DFT results

Calculations on chalcopyrite CdGeAs₂ with LAK yield a length of lattice vector a of 6.095 Å and a unit-cell parameter c of 11.526 Å. Experiment gives CdGeAs2 (I-42d) a = 5.943 Å.

Calculations on cubic pyrochlore AgSbO₃ (single point on the r2SCAN geometry) with LC-ωPBE yield a computed E_g^dir of 7.64 eV. Experiment gives AgSbO3 (Fd-3m) an optical gap of 2.3 eV (at room temperature, by spectroscopic ellipsometry, on a polished pressed pellet).

With B3LYP, we obtain for monoclinic Ba₂V₄Te₃O₁₈ (C2/c) (remark: it relaxed far from the starting structure) a computed bandgap of 4.67 eV.

With rev-vdW-DF2, we obtain for trigonal CsTa₃O₆(SeO₃)₂ (P-3m1) a computed E_g^dir of 2.61 eV.

With r2SCAN+rVV10, we obtain for Pb2VO2(SeO3)2Cl (P21) an average volume per atom of 15.4 Å³ per atom. Experiment gives it a volume of 15.75 Å³/atom (293 K, diffraction).

With LAK, we obtain for half-Heusler LaPdBi a computed bandgap of 0.41 eV. Experimentally, it has a band gap of 0.05 eV (polycrystal, Arrhenius slope of high-temperature resistivity).

With r2SCAN0, we obtain for monoclinic GdCd₄O(BO₃)₃ (Cm) a computed bandgap of 4.87 eV.

With rVV10, we obtain for Cr3B4 (Immm) a magnetic moment per atom of 0.00 μ_B/atom.

Calculations on hexagonal BiTeCl (P6₃mc) with r2SCAN0 yield a computed E_g^dir of 2.78 eV. When it is measured, the band gap is 0.77 eV (an absorption edge that doping may raise slightly, at 5 K, by infrared transmission, on thin flakes).

With DFT-HSE06, we obtain for wurtzite GaN an average volume per atom of 11.4 Å³ per atom. Experimentally, it has a volume of 11.52 Å³/atom (diffraction).

With PBE0, we obtain for orthorhombic BiCu₃O₂(SeO₃)₂Cl (Pmmn) an average volume per atom of 15.1 Å³ per atom. Experimentally, it has a volume of 14.73 Å³/atom (diffraction).

With DFT-PBE, we obtain for wurtzite-stannite Cu₂CdSiS₄ a length of lattice vector a of 7.668 Å, a unit cell dimension b of 6.509 Å and a unit-cell parameter c of 6.290 Å. Measurements on it find a = 7.6, b = 6.48, c = 6.25 Å (diffraction, on the paper's own axes).

With SCAN, we obtain for rock-salt CeN a Ce spin magnetic moment m_s of 0.56 μB.

Calculations on antifluorite K₂O (Fm-3m) with r2SCAN0 yield a computed bandgap of 4.12 eV.

Calculations on cubic NaI (Fm-3m) with vdW-DF2 yield a computed bandgap of 3.37 eV. Experiment gives NaI (Fm-3m) a band gap of 5.9 eV (at an uncertain temperature).

Calculations on cubic TlCl (Pm-3m) with HSE06, corrected for spin-orbit coupling yield an E_form of -0.94 eV atom⁻¹. As measured, TlCl (Pm-3m) has a formation enthalpy of -204 kJ/mol (cubic, 298 K).